Simulation summary

[r2SCAN+D3(BJ)] wurtzite indium(III) antimonide [P6₃mc, No. 186]: cell volume per atom = 34.7 Å³ per atom [experiment: InSb (F-43m): volume = 33.98 Å³/atom (diffraction)]
[r2SCAN meta-GGA] orthorhombic ordered SrTi₀.₅Hf₀.₅O₃ [Amm2, No. 38] (remark: doubtful: it includes the strain energy of another functional's geometry): E_f = -3.59 eV/atom
[r2SCAN meta-GGA] rhombohedral ordered WSe₁.₅S₀.₅ [R3m, No. 160] (remark: doubtful: it includes the strain energy of another functional's geometry): energy relative to the ordered Cm structure = 0.362 meV atom⁻¹
[DFT (PBE)] Hf3ZrN4 [R-3m], +2% biaxial strain in the (10-10) plane: perpendicular strain ε⊥ along the (101̄0) normal = -1.415 %
[DFT (PBE)] orthorhombic TaGa [Cmmm, No. 65]: density of states within about 0.2 eV of the Fermi energy = 0.406 states/eV per atom, average Fermi velocity = 5.502 10⁵ m/s
[PW91] orthorhombic SnCdCs₂Br₅Cl [Amm2, No. 38], at 2 GPa: calculated lowest direct band-gap energy E_dir = 1.474 eV
[SevenNet-l3i5 (machine-learned potential)] monoclinic Ga₂CoFe [P2₁, No. 4]: lowest Γ-point phonon frequency excluding acoustic modes (imaginary reported as negative) = 63.95 cm⁻¹
[DFT (PBEsol)] rhombohedral Al₂NP [R3m, No. 160]: arithmetic mean of the Voigt and Reuss shear moduli = 53.83 GPa, VRH Young's modulus = 139.3 GPa, single-crystal elastic constant C11 = 180.3 GPa, single-crystal elastic constant C12 = 63.34 GPa, single-crystal elastic constant C13 = 68.59 GPa, single-crystal elastic constant C33 = 272.0 GPa
[GW (G0W0 from PBE)] trigonal ZnCdMgO₃ [P3m1, No. 156], -2% biaxial strain in the (11-20) plane: calculated E_gap = 2.50 eV
[r2SCAN meta-GGA] SbB5P6 [Amm2], on the lattice of AlB5P6: density of states within about 0.4 eV of the Fermi energy = 0.258 states/eV per atom
[DFT (PBE)] monoclinic Bi₃Sb₅ [Cm, No. 8], Cm order with 42% unlike pairs: D_calc = 7.542 g/cm3, average nearest-neighbour interatomic distance = 2.979 Å, unit-cell edge length a = 9.463 Å, lattice parameter b = 8.925 Å, c-axis length = 6.461 Å, conventional-cell β = 94.30 deg
[DFT (PBEsol)] tetragonal ordered KGeCl₁.₅Br₁.₅ [P4̄m2, No. 115], on the lattice of Rb2Ge2Cl3Br3: average nearest-neighbour interatomic distance = 2.849 Å, ⟨d⟩ from the K site to its 12 NNs = 3.757 Å
[DFT-LDA] rutile germania, -1% uniaxial strain along [001]: hole effective mass (harmonic mean over directions) = 1.264 m0, strain energy = 1.379 meV atom⁻¹, uniaxial normal stress (compression negative) = -4.551 GPa
[MACE-MPA-0 (machine-learned potential)] cubic Ni₄Lu₃YSb₄ [P4̄3m, No. 215], at 3 GPa: lowest Γ-point phonon frequency excluding acoustic modes (imaginary reported as negative) = 82.73 cm⁻¹
[WC] tetragonal WTiTe₈ [P422, No. 89]: cell volume per atom = 28.7 Å³ per atom
[DFT (PBEsol)] tetragonal ZnIn₂Se₄ (zinc indium selenide) [I4̄, No. 82], -2% biaxial strain in the (001) plane: lowest Γ-point phonon frequency excluding acoustic modes (imaginary reported as negative) = 63.59 cm⁻¹